DFT results

We ran r²SCAN on NaScGeBr3Cl3 in P1, triclinic and found that its average volume per atom is 28 Å^3/atom.
When CdSe (cadmium selenide) in Cmc21, orthorhombic is calculated with r²SCAN, the average volume per atom is 29 Å^3/atom. Measurements on CdSe (P63mc) find a volume of 28.05 Å³/atom (diffraction).
When Sc5P4As in Immm, orthorhombic is calculated with GGA-PBEsol, the average volume per atom is 18 Å^3/atom.
We ran GGA-PBEsol on Nb5In intermetallic in P4/mmm, tetragonal (under biaxial strain of +1.2% in the (001) plane) and found that its average volume per atom is 18 Å^3/atom.
When rock salt NaBr is calculated with r²SCANh, the average volume per atom is 26 Å^3/atom. Measurements on it find a volume of 26.65 Å³/atom (305 K, diffraction).
We ran HISS on Nb5Mo3 intermetallic in P4/mmm, tetragonal (under biaxial strain of +2% in the (100) plane) and found that its average volume per atom is 17 Å^3/atom.
We ran optPBE-vdW on Cu2GeS3 in Imm2, orthorhombic and found that its average volume per atom is 19 Å^3/atom.
We ran r²SCAN+rVV10 on Au2Cd3 in P-3m1 and found that its average volume per atom is 21 Å^3/atom.
We ran HSE06 on Hg2SeTe in R3m, rhombohedral and found that its average volume per atom is 32 Å^3/atom.
We ran r²SCAN on Cs2MgC2O6 in R-3m, rhombohedral and found that its average volume per atom is 16 Å^3/atom.
We ran HSE06+D3 on HfZr2S4Se2 in Cm, monoclinic and found that its average volume per atom is 24 Å^3/atom.
When Y4P3Se in I4/mmm, tetragonal is calculated with optB86b-vdW, the average volume per atom is 23 Å^3/atom.